Computed values

We ran HSE06 on MgTiMo₂O₆ (Imm2, orthorhombic) and found that its largest atomic moment is 1.51 μB, its magnetisation is 0.00 T and its lead of parallel spins over the best other order is -94 meV per magnetic atom.
When BeSiO₃ (Ibam, orthorhombic) is calculated with HSE06, the net magnetic moment is 0.00 μB/atom.
When FeClF₂ (Cc, monoclinic) is calculated with r2SCAN+U, the formation energy is -2.04 eV/atom.
When Ba2YUO6 (Fm-3m) is calculated with r²SCAN, the volume is 16.7 Å³/atom.
We ran HSE06 on Rb₂NaVO₄ (Cmc2₁, orthorhombic) and found that its computed band gap is 5.36 eV.
When CsAuTe (Pmma) is calculated with rev-vdW-DF2, the computed band gap is 1.15 eV.
When SnTaS₂ (P6₃/mmc, hexagonal) is calculated with r²SCAN, the density is 7.18 g/cm³, the energy above competing phases is 2 meV/atom, the cohesive energy is 5.23 eV/atom and the states at Fermi level is 0.25 per eV per atom. In experiments on it, the density is 7.31 g/cm³ (density from cell, neutron powder diffraction).
When BeSeO₄ (I4̄, tetragonal) is calculated with diffusion Monte Carlo on cohesion (with LDA's fixed nodes), the cohesive energy by diffusion Monte Carlo is 4.29 eV per atom.
We ran GGA-PBE on K₅Te₃ (I4/m, tetragonal) and found that its volume is 39.0 Å³/atom. Measurements on K5Te3 (I4/m) find a volume of 38.71 Å³/atom (diffraction).
When PbBiO2F (P4/nmm) is calculated with r2SCAN+rVV10, the density is 9.16 g/cm³, the energy above competing phases is 20 meV/atom and the cohesive energy is 4.14 eV/atom.
We ran r²SCAN on Er2Te4O11 (C2/c) and found that its bulk modulus is 65 GPa.
We ran r2SCAN+U on LiCoGe₂O₆ (C2/c, monoclinic) and found that its volume is 10.0 Å³/atom.
We ran HSE06 with 20% exact exchange on MoSbO₄ (I4₁md, tetragonal) (share: 20) and found that its band gap by HSE06 with 20% exact exchange is 0.00 eV.
When Cs₃AcCl₆ (R3̄, rhombohedral) is calculated with GGA-PBE, the density is 2.94 g/cm³, the energy above competing phases is 10 meV/atom and the cohesive energy is 3.69 eV/atom.
We ran r2SCAN+D4 on SbF₃ (Ama2, orthorhombic) and found that its hole mass in the heaviest direction is 3.91 mₑ, its density-of-states mass of the holes is 3.25 mₑ, its holes' distance to the next band at their edge is 0.78 eV and its holes' least distance to the next band, among the states near their edge is 0.38 eV.
When Ba₇Fe₂O₁₀ (I4/mmm, tetragonal) is calculated with r2SCAN+U, the density is 5.96 g/cm³ and the energy above competing phases is 3 meV/atom.
We ran r²SCAN on wurtzite BP (P6₃mc, hexagonal) and found that its net magnetic moment is 0.00 μB/atom.
We ran r²SCAN on A15 Mo₃Ga and found that its formation energy is -0.19 eV/atom. In the lab, Mo3Ga (Pm-3n) shows a formation enthalpy of -66.4 kJ/mol (powder, high-temperature direct synthesis calorimetry).
We ran HSE06 on KFeBr₃ (Pnma, orthorhombic) and found that its computed least direct gap is 3.98 eV.
When ZrRh₃B₂ (P6/mmm, hexagonal) is calculated with r²SCAN, the volume is 12.6 Å³/atom.
When CaTiO3 (R-3) is calculated with DD-RSH-CAM, the computed band gap is 7.01 eV. Measurements on CaTiO3 (perovskite) find a band gap of 3.5 eV (approximate value).
We ran r²SCAN on RuPdPt₇Pb (I4/mmm, tetragonal) and found that its net magnetic moment is 0.00 μB/atom.
When La₂O₂NF (C2/m, monoclinic) is calculated with r²SCAN, the volume is 17.5 Å³/atom.
We ran r2SCAN+rVV10 on TiTaS4 (P312) and found that its computed band gap is 0.00 eV.